Calculated properties

## Pt2Mo (space group Immm), (100) biaxial strain, ε_∥ = +1.6%, ε_⊥ = 0
MEAM (force field) results
lowest zone-centre optic mode frequency (negative when imaginary): 54.16 1/cm

## Al3RhTi2 (space group P3m1)
DFT (r2SCAN) results
V/N: 16 Å^3/atom

## Rb2HOBr (space group P2_1/m), ε_[001] = +0.5%, uniaxial
DFT (r2SCAN) results
lattice parameter a: 6.960 angstrom
length of lattice vector b: 4.463 angstrom
unit-cell edge length c: 8.971 angstrom
calculated density: 3.363 g/cm³
average nearest-neighbor distance: 2.141 angstrom
shortest Br nearest-neighbour distance: 3.178 angstrom
measured: Rb2HOBr (P21/m): a = 6.918, b = 4.483, c = 8.85 Å (single crystal, single-crystal X-ray diffraction, on the paper's own axes)

## MgPd2Cu (space group P4/mmm)
DFT (r2SCAN) results
calculated density: 8.791 g/cm³
average nearest-neighbor distance: 2.643 angstrom
lattice parameter a: 4.277 angstrom
unit-cell edge length c: 3.105 angstrom
mean Mg-site bond distance (CN = 12): 2.770 angstrom

## Al3Ru2 (space group I4/mmm), ε_[100] = -2%, uniaxial
DFT (PBEsol) results
lowest zone-centre optic mode frequency (negative when imaginary): 146.2 1/cm

## AuCsTe2Se (space group C2/c)
DFT (r2SCAN) results
ΔE_f: -0.5 eV atom⁻¹

## zinc-blende AlN
mBEEF results
calculated smallest direct gap: 5.094 eV
measured: AlN (F-43m): smallest direct gap 5.93 eV (film, spectroscopic ellipsometry)

## Ir4Ni (space group R-3m), -1% biaxial strain in the (0001) plane
PET-OMat-S (machine-learned potential) results
lowest zone-centre optic mode frequency (negative when imaginary): 65.80 1/cm

## ordered CdS0.25Se0.75 (space group Pmn2_1), 4.5 GPa
Stillinger-Weber (force field) results
remark: without LO-TO splitting
highest Γ-point phonon frequency: 370 1/cm

## FeGaLa2O6 (space group R-3)
DFT (r2SCAN) results
remark: not the ground state; without LO-TO splitting
highest Γ-point phonon frequency: 701 1/cm

## GaNiTi (space group P-62m), (10-10) biaxial strain, ε = +0.5%
r²SCAN+SOC results
V/N: 14 Å^3/atom
measured: unstrained GaNiTi (P-62m): volume 14.08 Å³/atom (diffraction)

## AlAgS2 (space group Pna2_1)
hybrid DFT (HSE06) results
calculated density: 3.843 g/cm³
average nearest-neighbor distance: 2.329 angstrom
lattice parameter a: 6.628 angstrom
length of lattice vector b: 8.033 angstrom
unit-cell edge length c: 6.459 angstrom
average distance d_avg from S to the 2 nearest atoms: 2.261 angstrom
measured: AlAgS2 (chalcopyrite, I-42d): density 3.94 g/cm³